## coloradoite (HgTe), (110) face, slab thickness = 11.7 Å
HSE06 results
computed band gap: 0.9 eV
expt.: bulk HgTe (F-43m): band gap 0.0 eV (300 K)

## GeC3 (space group P-4m2)
HSE03 results
computed band gap: 2.2 eV

## (110) PdFe3 surface (space group Fm-3m), slab thickness = 6.2 Å
PBEsol results
computed band gap: 0.0 eV

## In3PSbAs (space group Pmm2)
r²SCAN+D3(BJ) results
computed band gap: 0.2 eV

## Ge2BiSbTeSe4 (space group Cm)
PBE+rVV10L results
computed band gap: 0.0 eV

## Bi2FeAlO6 (space group R3)
PBEsol0 results
computed band gap: 3.8 eV

## Cd5SeTe4 (space group Cm)
HSE06@PBE results
computed band gap: 1.0 eV
expt.: Cd5SeTe4 (alloy, F-43m): band gap 1.43 eV (photoluminescence)

## HfSSe (space group P3m1), sheet, 3 layers thick
HSE06@PBE results
computed band gap: 1.4 eV

## (110) TaNbSe8 surface (space group P422), slab thickness = 12.5 Å
LDA results
computed band gap: 0.0 eV

## SrGe2 (space group P-3m1), (11-20) surface, 10.3 Å film
revTPSS results
computed band gap: 0.0 eV

## orthorhombic GeSe, sheet, 5 layers thick
HSE06 results
computed band gap: 1.3 eV
expt.: GeSe (Pnma): band gap 1.26 eV (nanostructure, 4 layers, diffuse reflectance)

## Sn2TiSiO8 (space group Pm)
GW (G0W0@PBE) results
computed band gap: 3.1 eV

## SnSi3O8 (space group Immm)
mBJ results
computed band gap: 5.3 eV

## (11-20) CdZnSeTe surface (space group P3m1), slab thickness = 6.4 Å
HSE06@PBE results
computed band gap: 2.7 eV

## YTlBr4 (space group Cmmm), (010) surface, 15.7 Å film
HSE06@PBE results
computed band gap: 4.0 eV

## TiSSe (space group R3m), sheet, 3 layers thick
PW91 results
remark: doubtful: the smearing may have much effect on the result
computed band gap: 0.2 eV